Simulation summary

| formula | space group | case | theory | result | experiment |
|---|---|---|---|---|---|
| NaTl3Te4 | I422 | - | hybrid DFT (HSE06) | computed band gap Eg 0.86 eV | - |
| orthorhombic Co2NbTaB4 | Pmc21 | - | DFT (r2SCAN) | net magnetization 0.00 μ_B/atom | - |
| hexagonal BiSrLi | P63/mmc | - | DFT (r2SCAN) | cell volume per atom 29.6 A^3/atom | - |
| orthorhombic GaMg2Y | Cmcm | - | DFT (r2SCAN) | D_calc 3.78 g/cc; ΔE vs. competing phases 65 meV atom⁻¹; cohesive energy (E_coh) 2.97 eV/atom; density of states at the Fermi energy 0.51 per eV per atom | - |
| cubic Ga2Ir6B | Fm-3m | - | DFT (r2SCAN) | net magnetization 0.00 μ_B/atom | - |
| monoclinic Cu2Li3O4 | C2/m | - | r2SCANh | E_f -1.44 eV/atom | - |
| cubic KCsF2 | Fd-3m | - | DFT (r2SCAN) | D_calc 3.83 g/cc; ΔE vs. competing phases 23 meV atom⁻¹; cohesive energy (E_coh) 3.69 eV/atom | - |
| Fe2NiIrPt | Cm | - | DFT (r2SCAN) | net magnetization 1.58 μ_B/atom | - |
| monoclinic FeCl3 | C2/m | - | r2SCAN+rVV10 | cell volume per atom 23.2 A^3/atom | FeCl3 (R-3): volume 23.12 Å³/atom (diffraction) |
| hexagonal NiCsI3 | P63/mmc | - | r2SCAN+rVV10 | cell volume per atom 36.6 A^3/atom | volume 36.41 Å³/atom (100 K, diffraction) |
| tetragonal BeKAs | P4/nmm | - | DFT (r2SCAN) | E_f -0.47 eV/atom | - |
| monoclinic VMn2O5 | Cc | - | r2SCAN+U | E_f -2.16 eV/atom | - |
| orthorhombic FeNiMgO4 | Imma | - | r2SCAN+U | net magnetization 0.29 μ_B/atom | - |
| rhombohedral NbLi7O6 | R3 | - | DFT (r2SCAN) | D_calc 3.08 g/cc; ΔE vs. competing phases 39 meV atom⁻¹; cohesive energy (E_coh) 4.79 eV/atom | - |
| monoclinic KFeO5S | Cc | - | DFT (r2SCAN) | highest magnetic moment on any atom 3.52 μB; net magnetization 0.00 T; energy of the lowest non-ferromagnetic order relative to the ferromagnetic state -311.5 meV per magnetic atom | - |
| CsKFe4O7 | F-43m | - | r2SCAN+U | highest magnetic moment on any atom 3.66 μB; net magnetization 0.00 T; energy of the lowest non-ferromagnetic order relative to the ferromagnetic state -203 meV per magnetic atom | - |
| trigonal K2Rb4Cs3As3 | P-3m1 | - | r2SCAN+rVV10 | net magnetization 0.00 μ_B/atom | - |
| tetragonal MnRb2Cl5 | P4/nmm | double counting: following, kelvin: 600 | PBEsol+DMFT at 600 K | magnetic-ion contribution to the states at the poorer edge of that gap 43 % | - |
| hexagonal PtYP | P63/mmc | - | hybrid DFT (HSE06) | net magnetization 0.00 μ_B/atom | - |
| CrSeO4 | Pm | - | DFT (r2SCAN) | maximum spin polarization of the current over all directions 0.0 %; maximum altermagnetic spin splitting 0.00 eV; average altermagnetic spin splitting 0.000 eV; E(lowest non-altermagnetic order) − E(lowest altermagnetic order) -6.6 meV per magnetic atom | - |
| cubic MnCoO2 | Fd-3m | - | r2SCAN+U | E_f -1.60 eV/atom | - |
| thoreaulite (Ta2SnO6) | - | - | DFT (PBE) | E_f -2.52 eV/atom | - |
| Ce2Mn9Fe8 | R-3m | - | DFT (r2SCAN) | D_calc 7.12 g/cc; cohesive energy (E_coh) 3.79 eV/atom; density of states at the Fermi energy 1.024 per eV per atom | - |
| Mn2Ni2Be | P4/mmm | - | r2SCAN+rVV10 | highest magnetic moment on any atom 3.55 μB; net magnetization 0.00 T; abs((N_↑ − N_↓)/(N_↑ + N_↓)) at EF 0.0 %; energy of the lowest non-ferromagnetic order relative to the ferromagnetic state -235 meV per magnetic atom | - |